Computed values

We ran r2SCAN+rVV10 on In3SnTe4 (space group I4/mmm) and found that its nearest neighbours (In–Te) is 3.09 Å and its nearest neighbours (Sn–Te) is 3.12 Å.
We ran r²SCAN on orthorhombic LiO2 (space group No. 61) and found that its electrons per atom (filled shells, O 2p) is 4.3 and its band centre from the valence band top (filled shells, O 2p) is -4.84 eV.
We ran HSE on orthorhombic BaTiSe3 (space group No. 36) and found that its calculated band gap is 0.05 eV. Experiment gives BaTiSe3 (P31c) a band gap of 0.2 eV (lowest absorption edge in polarised infrared transmission).
We ran r²SCAN on orthorhombic La3BC3 (space group No. 63) and found that its colour CIELAB (L*) is 67, its colour CIELAB (a*) is -1, its colour CIELAB (b*) is -3 and its colour CIELAB (C*) is 3.
We ran r²SCAN on YIrH3 (space group Cmcm) and found that its interband ε2 (0.5 eV) is 1.6, its interband ε2 (0.75 eV) is 0.89, its interband ε2 (1 eV) is 2.5, its interband ε2 (1.25 eV) is 2.3, its interband ε2 (1.5 eV) is 1.7 and its interband ε2 (2 eV) is 2.8.
We ran r2SCAN+rVV10 shifted to the HSE06 gap on tetragonal Cs2SrI2Cl2 (space group No. 139) and found that its refractive index at 589 nm (across c) is 1.74 and its refractive index at 589 nm (along c) is 1.77.
We ran r²SCAN on tetragonal Pt2NiSn (space group No. 123) and found that its electrons per atom (filled shells, Sn 5p) is 2.6 and its band centre from the Fermi level (filled shells, Sn 5p) is -5.17 eV.
When triclinic C13H18O2 (space group No. 2) is calculated with r2SCAN+rVV10, the bulk modulus is 13 GPa.
When orthorhombic Mn5Al2B2 (space group No. 64) is calculated with r²SCAN, the nearest neighbours (B–B) is 1.79 Å, the nearest neighbours (Mn–B) is 2.16 Å and the nearest neighbours (Mn–Al) is 2.58 Å.
When tetragonal Hf2NiPdCu2Ga2 (space group No. 115) is calculated with r²SCAN, the field gradient Vzz (Hf) is -2.41 ×10²¹ V/m², the field gradient's asymmetry (Hf) is 0.92, the quadrupole coupling size (Hf) is 197 MHz, the highest NQR line (Hf) is 38.3 MHz, the field gradient Vzz (Ni) is 0.24 ×10²¹ V/m² and the field gradient's asymmetry (Ni) is 0.00.
When cubic BaSi2S5 (space group No. 227) is calculated with r2SCAN+rVV10, the gap slope with pressure is -24.0 meV/GPa, the calculated gap slope with log volume is 0.85 eV, the calculated least direct gap slope with log volume is 0.34 eV and the hydrostatic bulk modulus is 35.6 GPa.
We ran r²SCAN on monoclinic ZrSiP2 (space group No. 6) and found that its reflectance (450 nm) is 51 %, its reflectance (550 nm) is 48 %, its reflectance (633 nm) is 45 % and its reflectance (650 nm) is 46 %.